Simulation summary

## RhCuAl4 [I422], uniaxially strained by +2% along [001]
BLYP results
calculated band gap: 0.00 eV

## HfZrSnS6, 2D slab
DFT-PBE results
calculated band gap: 0.76 eV

## MoS2, sheet, -0.8% biaxial strain in its plane
GLLB-SC results
calculated band gap: 2.59 eV

## SnGeBi2Te5 [R3m]
rev-vdW-DF2 results
remark: doubtful: the gap is so narrow that the bands may be crossed or inverted
calculated band gap: 0.06 eV

## LuGaAl2O6 [R3]
HSE06@PBE results
calculated band gap: 5.75 eV

## Nb2Mo2Ge3Si5 [Amm2]
revTPSS results
calculated band gap: 0.00 eV

## AgIn2Sn2 [I4/mmm], uniaxially strained by +2% along [110]
PBE+D3(BJ) results
calculated band gap: 0.00 eV

## WSSe [P-6m2], -1.6% equibiaxial strain in (0001)
GFN1-xTB (tight binding) results
calculated band gap: 0.96 eV
experiment: WSSe (P3m1): optical gap = 1.84 eV (film, 1 layer, photoluminescence band centre)

## stishovite (SiO2), shear strain of +3.6% between the [001] and [100] directions
GW (G0W0 from PBE) results
calculated band gap: 7.51 eV
experiment: unstrained SiO2 (P42/mnm): optical gap = 8.75 eV (single crystal, 290 K, optical absorption threshold)

## BaAl2ZrO6 [R32], at 3 GPa
HSE06@PBE results
calculated band gap: 5.04 eV

## KNiPS4 [P4_2/mnm]
HSEsol results
calculated band gap: 2.87 eV

## ordered W0.5Mo0.5S1.5Se0.5, 2D slab, in-plane uniaxial ε = -0.8%, ⊥ shortest lattice translation
GLLB-SC results
calculated band gap: 2.30 eV